At the DFT-PBEsol level, the point defect S_As in NiAs-type aluminum arsenide (space group P6_3/mmc) (1 in 18) (remark: doubtful) shows a density of states N(E) averaged over approximately E_F ± 0.4 eV of 0.170 states/eV per atom.
At the DFT-PBEsol level, Rh substituting for V (site 2 of 3) in Ba2V3O9 (space group P21) (1 in 6) shows a net spin magnetic moment per cell of 2 μB and a largest local spin magnetic moment μ_spin of 0.513 μB.
At the PET-OMAD-S (machine-learned potential) level, Hg2Zn7CdS4Se6 (space group Cm) shows a bulk modulus B_0 of 62 GPa.
At the DFT-r2SCAN level, Ag4Zn5 (space group I4/mmm) shows a density of states N(E) averaged over approximately E_F ± 0.4 eV of 0.231 states/eV per atom.
At the HSE03 level, ThCr2Si2-type RbCo2Se2 shows a density of states N(E) averaged over approximately E_F ± 0.2 eV of 0.149 states/eV per atom, an electron spin polarization in an energy window around E_F of -100 % and a largest local spin magnetic moment μ_spin of 2.330 μB. Experimentally, RbCo2Se2 (I4/mmm) has an ordered moment of 0.59 μB (single crystal, for Co, SQUID-VSM magnetisation).
At the DFT-HSE06 level, monoclinic Na2CdSiSe3S (space group Cm) shows a formation enthalpy of -0.9 eV atom⁻¹.
According to DFT-r2SCAN, tetragonal Sc4Ge2N (space group I4/mmm) has a cell volume per atom of 18 Å³/atom.
According to r2SCAN+rVV10, a (11-20)-oriented rhombohedral In3Ga2As4Sb surface (space group R3m) (4.2 Å film) has an electron affinity χ of 3.7 eV.
According to DFT-r2SCAN, a (010)-oriented orthorhombic RuNi5 surface (space group Pmmn) (3.7 Å film) has a mean NN distance of 2.377 Å, a film thickness t from the outermost nuclear positions of 2.330 Å and a shortest interatomic distance d_min of 2.330 Å.
At the DFT-r2SCAN level, the point defect Sc_Zn in zinc silicate phase II (1 in 8) shows a calculated widest DOS gap near the Fermi level E_F of 3.416 eV and a calculated electronic gap between occupied and empty levels of 0.000 eV. In experiments on undoped Zn2SiO4 (willemite, R-3), the band gap is 5.4 eV.
At the PBEsol+DMFT level, trigonal Ca3Pd9B2Ge (space group P-3m1) shows a largest persistent d-electron local moment in the paramagnet of 0.006 μB and a largest instantaneous d-shell moment m_inst of 0.662 μB.
According to DFT (LDA), a (0001) film of Ir3Rh (about 11 Å thick) has a density of states N(E) averaged over approximately E_F ± 0.2 eV of 1.341 states/eV per atom.
According to DFT-PBEsol, the point defect V_Sr (q = 0) (site 2 of 2) in trigonal Sr3TaTi2O9 (space group P-3m1) (30-atom cell, from the pure elements) has an E_form of 3.8 eV.
According to DFT-r2SCAN, the (10-11) surface of Hf10Ga6N (space group P-31m) (8.7 Å film) has a mean NN distance of 2.527 Å, a film thickness t from the outermost nuclear positions of 7.847 Å and a shortest interatomic distance d_min of 2.116 Å.
According to DFT-r2SCAN, the (001) surface of LaVO4 (space group I41/a) (11.9 Å film) has an electron affinity χ of 3.7 eV.
According to HSE12, the point defect I_Br (site 2 of 2) in monoclinic Pb4AsSbBr2 (space group P2/m) (1 in 8) has a calculated electronic gap between occupied and empty levels of 0.050 eV.